First-principles data

crystal	symmetry	system	method	remark	result	expt.
tetragonal Sr2Ir2InSi	P4mm	-	r²SCAN+SOC	-	ΔH_f -0.6 eV atom⁻¹	-
monoclinic Zr2VCN2	Cm	-	DFT-PBEsol	-	calculated band gap 0.0 eV	-
cubic NbO2	Pa-3	-	WC	-	mean density of states in a window of roughly ±0.4 eV centred on E_F 0.833 states/eV per atom	-
trigonal Li3LaAs2	P-3m1	-	DFT-HSE06	-	ΔH_f -1.2 eV atom⁻¹	-
orthorhombic CsCuS	Cmcm	-1.2% [010] uniaxial strain	DFT-r2SCAN	-	lowest q = 0 optical phonon frequency ν_opt (minus sign if imaginary) 30.98 1/cm; ε_∞ (isotropic average) 3.899; orientationally averaged refractive index in the long-wavelength limit 1.974	-
monoclinic PtCl3I	C2/m	-	rVV10	-	ΔH_f -0.6 eV atom⁻¹	-
CsScO2	P63/mmc	-	DFT-r2SCAN	without LO-TO splitting	highest Γ-point phonon frequency 569 1/cm	-
rhombohedral ZnPb3Te4	R3m	-	DFT-PBEsol	-	ΔH_f -0.2 eV atom⁻¹	-
InAlTe3	P21/m	-	PET-OMAD-S+D3(BJ) (machine-learned potential)	doubtful: it relaxed to a cell whose proportions differ from the given one's by over 8%; without LO-TO splitting	highest Γ-point phonon frequency 384 1/cm	-
hexagonal AgCuAl2O4	P-6m2	biaxial ε_∥ = -2.4%, (0001) plane	DFT-r2SCAN	-	lowest q = 0 optical phonon frequency ν_opt (minus sign if imaginary) 63.56 1/cm; ε_∞ (isotropic average) 5.434; orientationally averaged refractive index in the long-wavelength limit 2.331; double refraction (n_e − n_o) -0.224	-
trigonal CaSr2Sb2	P-3m1	-	MS2	-	calculated band gap 0.5 eV	-
orthorhombic Nb	Fddd	-	GFN1-xTB (tight binding)	doubtful: it relaxed to a cell whose proportions differ from the given one's by over 8%	atomic volume 20 A^3/atom	Nb (Im-3m): volume = 18.07 Å³/atom (diffraction)
orthorhombic Ca2Pd4SiGeAs2	Amm2	-	HISS	-	atomic volume 18 A^3/atom	-
orthorhombic TaPd2	Immm	-	DFT-r2SCAN	-	room-temperature resistivity 16 micro-ohm cm	-
Zr2PdSb3	P-4m2	-	AM05	-	ΔH_f -0.6 eV atom⁻¹	-
trigonal WMo2Se2Te4	P3m1	biaxial ε_∥ = -1%, (0001) plane	HISS	-	calculated direct band gap 0.987 eV	-